- LaAgO3 (R-3c), initial structure: R3c: PBEsol (remark: doubtful) D(E) averaged from about 0.2 eV below to about 0.2 eV above E_F 0.197 states/eV per atom
- rock-salt SnP (Fm-3m): LDA D(E) averaged from about 0.2 eV below to about 0.2 eV above E_F 0.313 states/eV per atom
- RhAl3 (Pm-3m), uniaxially strained by -1% along [111]: rev-vdW-DF2 D(E) averaged from about 0.2 eV below to about 0.2 eV above E_F 0.315 states/eV per atom, average Fermi velocity 6.303 10⁵ m/s, strain-induced change in total energy 0.623 meV per atom, uniaxial stress σ (positive in tension) -1.450 GPa
- YZn5 (P6/mmm), in the unit cell of YNi5: r²SCAN D(E) averaged from about 0.2 eV below to about 0.2 eV above E_F 0.260 states/eV per atom
- Pt4SiGe3 (Pm), +1% biaxial strain in the (001) plane: optB88-vdW D(E) averaged from about 0.2 eV below to about 0.2 eV above E_F 0.272 states/eV per atom, strain-induced change in total energy 1.996 meV per atom, mean biaxial stress (tension positive) 1.803 GPa
- La2PbGeO6 (P4/mmm): WC D(E) averaged from about 0.2 eV below to about 0.2 eV above E_F 0.550 states/eV per atom
- Ni (Fm-3m): RPBE D(E) averaged from about 0.2 eV below to about 0.2 eV above E_F 1.781 states/eV per atom, average Fermi velocity 2.725 10⁵ m/s, spin polarisation near the Fermi level -80.15 %, largest local magnetic moment (spin contribution) 0.643 μ_B; vs experiment: ordered moment 0.6 μB (for Ni, reduced to saturation at 0 K)
- Fe2CoPd (P4/mmm), biaxially strained by -4.5% in the (001) plane: PBE D(E) averaged from about 0.2 eV below to about 0.2 eV above E_F 0.956 states/eV per atom, average Fermi velocity 3.063 10⁵ m/s, spin polarisation near the Fermi level -63.43 %, largest local magnetic moment (spin contribution) 2.779 μ_B, strain-induced change in total energy 29.96 meV per atom, mean biaxial stress (tension positive) -6.477 GPa
- La2AgZnSb4 (P-4m2), -1% biaxial strain in the (001) plane: PBE D(E) averaged from about 0.2 eV below to about 0.2 eV above E_F 0.211 states/eV per atom, strain-induced change in total energy 1.902 meV per atom, mean biaxial stress (tension positive) -1.043 GPa
- InBAsP (Pmm2): PW91 D(E) averaged from about 0.2 eV below to about 0.2 eV above E_F 0.259 states/eV per atom
- ordered Zr0.5Ti0.5Si (Pmmm): PW91 D(E) averaged from about 0.2 eV below to about 0.2 eV above E_F 0.513 states/eV per atom, average Fermi velocity 4.492 10⁵ m/s
- PdCd3 (Pm-3m): PBEsol D(E) averaged from about 0.2 eV below to about 0.2 eV above E_F 0.302 states/eV per atom, average Fermi velocity 12.07 10⁵ m/s, G_H 31.20 GPa, aggregate Young's modulus Y (VRH) 85.16 GPa, elastic stiffness coefficient c11 125.8 GPa, elastic stiffness coefficient c12 94.42 GPa
- rock-salt MoN: r²SCAN+rVV10 D(E) averaged from about 0.2 eV below to about 0.2 eV above E_F 0.824 states/eV per atom, average Fermi velocity 6.153 10⁵ m/s
- antiperovskite Fe3PdN: PBE D(E) averaged from about 0.2 eV below to about 0.2 eV above E_F 0.841 states/eV per atom, spin polarisation near the Fermi level -68.70 %, largest local magnetic moment (spin contribution) 2.613 μ_B, intraband plasma frequency ω_p (isotropic average) 3.771 eV, directionally averaged resistivity–mean free path product 10.81 10⁻¹⁶ Ω m²
- TaAsBr (P-6m2): r²SCAN D(E) averaged from about 0.2 eV below to about 0.2 eV above E_F 0.531 states/eV per atom
- RhNi (R-3m), in the unit cell of CoNi: rVV10 D(E) averaged from about 0.2 eV below to about 0.2 eV above E_F 1.676 states/eV per atom, average Fermi velocity 3.264 10⁵ m/s, largest local magnetic moment (spin contribution) 0.001 μ_B